Calculated properties

GeSb2SeTe3, sheet, +1% uniaxial strain along a shortest lattice vector; HSE06; computed direct gap E$_g$,dir: 0.691 eV
NbSi$_4$Ti in Amm2; PBE; unit-cell edge length a: 3.594 Å; cell parameter along the b axis: 3.552 Å; length of lattice vector c: 13.79 Å; density ρ: 4.774 g/cc; mean nearest-neighbor separation: 2.518 Å; minimum distance from Si to its nearest neighbors: 2.419 Å
Al$_3$AsB$_3$N$_5$ in P3m1; SCAN (remark: doubtful: it includes the strain energy of another functional's geometry); formation energy: -0.6 eV/atom
KO$_6$ScTi$_2$ in Pmm2; r²SCAN; computed direct gap E$_g$,dir: 3.608 eV
Ba2Al4AsP3 in P21, -1.5% uniaxial strain along [100], other dimensions held; PBE+D4; hole eff. mass (directional harmonic avg.): 0.722 m0; strain energy per atom: 1.630 meV per atom; axial stress under uniaxial loading (tensile positive): -1.464 GPa
B$_4$MnSm in Pbam; PBE; mean atomic volume: 10 Å³/atom [experimental value: volume = 10.02 Å³/atom (diffraction)]
tetragonal O$_3$PbTi, ε_[110] = -1.5%, uniaxial; PBE; static k value: 31 [experimental value: unstrained O3PbTi (P4mm): static permittivity = 200 (ceramic, approximate)]
BaO in P6$_3$/mmc; PBE; computed band gap E$_g$: 2.3 eV [experimental value: BaO (Fm-3m): band gap = 3.8 eV]